Calculated properties

tetragonal BeGaAlTe4 (space group No. 82) was studied in DFT-HSE06, where its calculated band gap equals 1.73 eV.
tetragonal HfIn2Zn (space group No. 119) was studied in DFT-HSE06, where its calculated band gap equals 0.00 eV.
Within MS-PBEl, Ga4SSe3Te2 (space group R3m) is found to have a calculated band gap of 0.00 eV.
hexagonal LiSrAs (space group No. 187) was studied in DFT-HSE06, where its calculated band gap equals 1.22 eV.
Within DFT-HSE06, galena (PbS) (+1% strain along [110], no Poisson relaxation) is found to have a calculated band gap of 0.85 eV. Experimentally, unstrained PbS (Fm-3m) has a band gap of 0.41 eV (powder, diffuse reflectance).
ScHf3Nb2 (space group P-62m) was studied in DFT (LDA), where its calculated band gap equals 0.00 eV.
Within evGW0@r²SCAN, trigonal ZrSn2S3Se3 (space group No. 156) (+1.5% strain along [11-20], no Poisson relaxation) is found to have a calculated band gap of 1.45 eV.
LaLuCu2O2Se2 (space group P4mm) (-1% biaxial strain in the (100) plane) was studied in r²SCAN+D4, where its calculated band gap equals 1.53 eV.
orthorhombic Cd5Se3Te2 (space group No. 44) (under biaxial strain of +1.6% in the (010) plane) was studied in DFT-HSE06, where its calculated band gap equals 1.28 eV. Measurements on CdSe0.6Te0.4 (hexagonal, P63mc) find a band gap of 1.55 eV (film, optical absorption).
orthorhombic KLa2F7 (space group No. 65) was studied in ωB97X, where its calculated band gap equals 12.55 eV.
Within PBEsol+DMFT, monoclinic LaRh (space group No. 11) is found to have a calculated band gap of 0.00 eV.
Mg2ScZn6 (space group P6/mmm) (on the lattice of Mg2TiZn6) was studied in DFT-HSE06, where its calculated band gap equals 0.00 eV.